formula & symmetry & case & method & calculated minimum vertical band gap [eV] & experimental value \\
\hline
M'-YTaO$_4$ & P2/c, no. 13 & +1.6% biaxial (001) strain at constant perpendicular cell length & HSE06@PBE & 6.273 & unstrained YTaO4 (C2/c): band gap = 5.0 eV (transmittance) \\
ilmenite-type NaBiO$_3$ & - & - & DFT-r2SCAN & 1.853 & - \\